Q: What does MACE-MPA-0 (machine-learned potential) give for NaLi3Nb4N8 (R-3m)?
A: The E_f is -0.9 eV/atom.

Q: What does MACE-MPA-0+D3(BJ) (machine-learned potential) give for LiBi7SbInTe14 (Pm)?
A: The E_f is -0.3 eV/atom.

Task: estimate the optB88-vdW result for TiS (P-6m2) (remark: doubtful: it includes the strain energy of another functional's geometry).
Answer: E_f -1.7 eV/atom
In the lab, TiS (P63/mmc) shows a formation enthalpy of -65 kcal/mol (298 K).

Q: What does PBE+rVV10L give for corundum (Al2O3)?
A: The E_f is -3.1 eV/atom.
Experimentally, Al2O3 (R-3c) has a formation enthalpy of -1669.8 kJ/mol (α, 298 K).

Q: What does MACE-MPA-0+D3(BJ) (machine-learned potential) give for SnPtSSe3 (Pm)?
A: The E_f is -0.4 eV/atom.

Q: What does PBEsol give for ScTaO4 (I4_1md)?
A: The E_f is -3.3 eV/atom.

Q: What does vdW-DF-cx give for CdHgAsI (R3m) (remark: doubtful: it includes the strain energy of another functional's geometry)?
A: The E_f is -0.3 eV/atom.

Q: What does LDA give for Mo2TaNbO8 (Cmm2)?
A: The E_f is -2.7 eV/atom.

Q: What does r2SCAN give for a sheet of BiScInSbTe6 (remark: doubtful: it includes the strain energy of another functional's geometry)?
A: The E_f is -0.5 eV/atom.

Task: estimate the MACE-MPA-0 (machine-learned potential) result for Hg3O2Cl2 (P21/c).
Answer: E_f -0.6 eV/atom

Task: estimate the LDA result for Rb2Ca2Cl5Br (Cmmm).
Answer: E_f -2.4 eV/atom

Task: estimate the PBE result for Ga5As4Sb (Cm).
Answer: E_f -0.3 eV/atom

Q: What does BLYP give for HfWN2O2 (C2/m) (remark: doubtful: it includes the strain energy of another functional's geometry)?
A: The E_f is -2.0 eV/atom.

Task: estimate the r2SCAN result for KTiZr2O6 (Amm2) (remark: doubtful: it includes the strain energy of another functional's geometry).
Answer: E_f -3.0 eV/atom

Task: estimate the RPBE result for CdMgZnO3 (Cm).
Answer: E_f -1.6 eV/atom

Task: estimate the rVV10 result for Sn2PbGe5Te2Se6 (Cm).
Answer: E_f -0.3 eV/atom

Q: What does SevenNet-l3i5 (machine-learned potential) give for InGa5Al2P8 (I-4)?
A: The E_f is -0.5 eV/atom.

Q: What does revPBE give for YGaAl2O6 (R3)?
A: The E_f is -2.6 eV/atom.

Task: estimate the MACE-MPA-0+D3(BJ) (machine-learned potential) result for In5P2As2Sb (Imm2).
Answer: E_f -0.1 eV/atom

Q: What does LDA give for Sr2Sb2BiP (Imma) (remark: doubtful: it includes the strain energy of another functional's geometry)?
A: The E_f is -0.5 eV/atom.

Task: estimate the MACE-MPA-0 (machine-learned potential) result for AgTlTe (Pnma).
Answer: E_f -0.2 eV/atom
Experimentally, AgTlTe (Pnma) has a formation enthalpy of -63.59 kJ/mol (298 K, EMF).

Q: What does PBE give for CoNi2Si6 (Immm)?
A: The E_f is -0.4 eV/atom.

Q: What does PET-MAD-S 1.6 (machine-learned potential) give for TaW2 (P-3m1)?
A: The E_f is -0.1 eV/atom.

Task: estimate the PW91 result for Mg2ZnHgSeTe3 (Aem2) (remark: doubtful: it includes the strain energy of another functional's geometry).
Answer: E_f -0.7 eV/atom